Q: What does r²SCAN give for 19H-SiC (remark: doubtful: it includes the strain energy of another functional's geometry)?
A: The formation energy is -0.36 eV per atom.
As measured, SiC (phase not stated) has a formation enthalpy of -65.3 kJ/mol (298 K).

Task: estimate the GGA-PBEsol result for Mn2 Se1 Te1 (P4̄m2, #115) (with the lattice vectors of Zn₂SeTe).
Answer: near-Fermi-level density of states (DOS, window half-width ≈ 0.2 eV) 0.729 states/eV per atom, Fermi-surface average of vF 2.945 10⁵ m/s, degree of spin polarisation around EF -28.33 % and largest local magnetic moment (spin contribution) 4.039 Bohr magnetons

Q: What does HSE give for La1 Na1 S2 (I4₁/amd, #141) (initial structure: Fdd2)?
A: The calculated min. direct gap is 3.300 eV.

Task: estimate the r2SCAN+D3(BJ) result for Na2 O1 (Pn3̄m, #224) (2 GPa).
Answer: mean atomic volume 19.2 Å^3/atom
Measurements on Na2 O1 (Fm-3m) at ambient pressure find a volume of 14.25 Å³/atom (diffraction).

Q: What does GGA-PBEsol give for Co1 Fe3 Ni8 (Pmmm, #47) (-2.25% (100) biaxial strain)?
A: The mean atomic volume is 10.4 Å^3/atom.

Task: estimate the DFT-LDA result for Se1 Te1 Ti1 (P3m1, #156) (with the lattice vectors of PdTeSe).
Answer: calculated electronic band gap 0.00 eV

Task: estimate the PET-MAD-S 1.6 (machine-learned potential) result for Ca1 I2 (Pnnm, #58) (under uniaxial strain of +1.6% in the [010] direction).
Answer: mean atomic volume 41.6 Å^3/atom

Task: estimate the optB88-vdW result for a sheet of HfSnSe4.
Answer: E_vac − EF 6.09 eV